DFT results

[MACE-MPA-0 (machine-learned potential)] BSi2Ti6 (P-62m): average volume per atom = 14.6 A^3/atom; vs experiment: volume 14.86 Å³/atom (diffraction)
[GGA-PBE] CdFeTe2 (P-4m2): average volume per atom = 31.4 A^3/atom
[GGA-PBE] O6RuSr2Ti (P4/mmm), under biaxial strain of -0.75% in the (001) plane: average volume per atom = 12.1 A^3/atom
[GGA-PBEsol] AsGa3NSb (P3m1): average volume per atom = 20.5 A^3/atom
[GGA-PBEsol] hexagonal close-packed Ru: average volume per atom = 13.3 A^3/atom; vs experiment: volume 13.57 Å³/atom (diffraction)
[PBE+D3(BJ)] 1T-Se2Sn (P-3m1): average volume per atom = 25.5 A^3/atom; vs experiment: volume 25.64 Å³/atom (diffraction)
[GGA-PBE] CCr4SiV (Cmc2_1): average volume per atom = 11.0 A^3/atom
[PET-OMAD-S (machine-learned potential)] As2BIn3P2 (R3m): average volume per atom = 23.1 A^3/atom
[PBE+U] CGdGeMn2 (Cmcm): average volume per atom = 14.6 A^3/atom
[SevenNet-0 (machine-learned potential)] NaCl-type GdN: average volume per atom = 15.6 A^3/atom; vs experiment: volume 15.62 Å³/atom (diffraction)
[vdW-DF2] K3CrF7 (P4/mbm), spins ferromagnetic: average volume per atom = 16.1 A^3/atom
[SevenNet-l3i5 (machine-learned potential)] B2MoRuW (Cmmm): average volume per atom = 11.3 A^3/atom